Computed values

TlPaO4 in I41/a; r²SCAN, of the electrons alone, at long wavelengths; optical index n: 2.479; birefringence Δn: 0.061
KBi3O6 (potassium bismuth oxide) in R3; r²SCAN, of the electrons alone, at long wavelengths; optical index n: 2.464; birefringence Δn: 0.004
KIO3 (potassium iodate) in Cm; r²SCAN, of the electrons alone, at long wavelengths; optical index n: 1.807; birefringence Δn: 0.131; vs lab value: KIO3 (P1): refractive index 1.8358 (single crystal, at 589.3 nm, greatest principal value)
NbSbO4 in Pnna; r²SCAN, of the electrons alone, at long wavelengths; optical index n: 2.349; birefringence Δn: 0.056; vs lab value: NbSbO4 (stibiocolumbite, Pna21): refractive index 2.46 (at 589 nm, greatest principal value)
KC4N3 in R-3c; r²SCAN, of the electrons alone, at long wavelengths; optical index n: 1.580; birefringence Δn: 0.262
Sr2BiTaO6 (strontium bismuth tantalum oxide) in C2/m; r²SCAN, of the electrons alone, at long wavelengths; optical index n: 2.240; birefringence Δn: 0.034
K2Pd3O4 (potassium palladium oxide) in R-3m; PBEsol, of the electrons alone, at long wavelengths; optical index n: 2.209; birefringence Δn: 0.671
CaPbHgF6 (calcium lead mercury fluoride) in P3m1; r²SCAN, of the electrons alone, at long wavelengths; optical index n: 1.714; birefringence Δn: 0.003